DFT results

At the r2SCAN meta-GGA level, tetragonal Al3Sc2Y (space group P4/mmm) shows a volume per atom of 21 A^3/atom.

At the r2SCAN meta-GGA level, tetragonal As2Rh2Sr (space group P4/nmm) shows a volume per atom of 19 A^3/atom.

According to r²SCAN+U, tetragonal BiCr2CuO8 (space group I-4m2) has a volume per atom of 13 A^3/atom.

According to r2SCAN meta-GGA, tetragonal ordered Zr2.5Ti0.5Zn2 (space group P4/mmm) has a volume per atom of 19 A^3/atom.

At the r2SCAN meta-GGA level, Sc11Co4Ga9 (space group Cmmm) shows a volume per atom of 17 A^3/atom.

According to r2SCAN meta-GGA, orthorhombic NiZn2Zr (space group Cmcm) has a volume per atom of 15 A^3/atom.

According to r2SCAN meta-GGA, orthorhombic Pt5Ti2V (space group Ibam) has a volume per atom of 15 A^3/atom.

At the r2SCAN meta-GGA level, tetragonal Al4Ni15Si (space group P4/mmm) shows a volume per atom of 11 A^3/atom.

According to r2SCAN meta-GGA, monoclinic K2O12Se4Zn3 (space group C2/c) has a volume per atom of 16 A^3/atom. As measured, K2O12Se4Zn3 (P21/c) has a volume of 16.41 Å³/atom (273 K, diffraction).

According to r²SCAN+U+rVV10, triclinic Br2Cl3Mo (space group P-1) has a volume per atom of 27 A^3/atom.

At the r2SCAN meta-GGA level, tetragonal Cr8Rh (space group I4/mmm) shows a volume per atom of 13 A^3/atom.

According to r2SCAN meta-GGA, tetragonal AlGa8Sc2 (space group P4/mmm) has a volume per atom of 18 A^3/atom.

At the r²SCAN+U level, monoclinic As4Fe3H2KO16 (space group C2/c) shows a volume per atom of 13 A^3/atom. Experimentally, As4Fe3H2KO16 (C2/c) has a volume of 12.94 Å³/atom (diffraction).

At the r2SCAN meta-GGA level, tetragonal Ir3P4RuY2 (space group P-4m2) shows a volume per atom of 16 A^3/atom.

At the r2SCAN meta-GGA level, orthorhombic CuO6PdPt2 (space group Cmmm) shows a volume per atom of 11 A^3/atom.

At the r2SCAN meta-GGA level, Hf2Rh3In2 (space group R-3m) shows a volume per atom of 19 A^3/atom.

At the r²SCAN+rVV10 level, monoclinic Na2S4SrTh (space group P2/m) shows a volume per atom of 25 A^3/atom.

According to r2SCAN meta-GGA, monoclinic Fe2Hf3Zr2 (space group C2/m) has a volume per atom of 19 A^3/atom.

According to r2SCAN meta-GGA, monoclinic AlO9P3 (space group Cc) has a volume per atom of 12 A^3/atom. When AlO9P3 (P21/c) is measured, the volume is 13.98 Å³/atom (296 K, diffraction).

At the r2SCAN meta-GGA level, triclinic ordered Hf0.5Ti0.5O2 (space group P1) shows a volume per atom of 11 A^3/atom.

According to r²SCAN+rVV10, triclinic CuI3 (space group P-1) has a volume per atom of 34 A^3/atom.

According to r2SCAN meta-GGA, tetragonal Hf2MgNZr (space group P4/mmm) has a volume per atom of 18 A^3/atom.

According to r2SCAN meta-GGA, tetragonal AuGa4La2Ni3 (space group P-4m2) has a volume per atom of 18 A^3/atom.

At the r2SCAN meta-GGA level, monoclinic Al2Sc8Sn (space group C2/m) shows a volume per atom of 22 A^3/atom.